Simulation summary

With PBE0, we obtain for Ge3Si in P63mc (+3% shear strain between [0001] and [1-100]) a theoretical smallest direct gap of 1.448 eV.
As measured, unstrained K3NaS2O8 (P-3m1) has a volume of 14.59 Å³/atom (diffraction). With DFT (PBEsol), we obtain for K3NaS2O8 in P-3m1 (+2.4% biaxial strain in the (10-10) plane) a volume of 15.0 Å³ per atom.
Measurements on unstrained CsLuS2 (P63/mmc) find a = 3.98 Å. With DFT (PBEsol), we obtain for CsLuS₂ in P6₃/mmc, No. 194 (under biaxial strain of +3% in the (0001) plane) a lattice constant a of 4.072 Å, a lattice constant c of 15.53 Å, a density of 5.540 g/cm³, a mean distance to the nearest neighbour of 2.904 Å, a shortest distance from Cs to its first shell of neighbours of 3.430 Å and a longest distance from Cs to its first shell of neighbours of 3.430 Å.
With DFT (PBEsol), we obtain for HfNOSn in R3m, No. 160 a density of states within about 0.2 eV of the Fermi level of 0.123 states/eV per atom.
Calculations on Pd₂Se₂SnTe₄ in P3m1, No. 156 (at the lattice parameters of TiPd₂Te₄Se₂) with DFT (PBE) yield a density of states within about 0.2 eV of the Fermi level of 0.447 states/eV per atom.
With HSE06 hybrid DFT, we obtain for InO₃Sc in R3c, No. 161 a theoretical band gap of 4.42 eV.
Calculations on Mo₅N₈W₃ in C2/m, No. 12 (uniaxial strain ε = -2% along [001]) with DFT (PBEsol) yield a density of states within about 0.4 eV of the Fermi level of 0.450 states/eV per atom, an energy relative to the unstrained cell of 6.403 meV/atom and a uniaxial stress, positive in tension of -10.89 GPa.
With DFT (PBEsol), we obtain for As₂In₇P₅ in C2, No. 5 (C2 ordering, 52% unlike pairs) a volume of 26.2 Å³ per atom.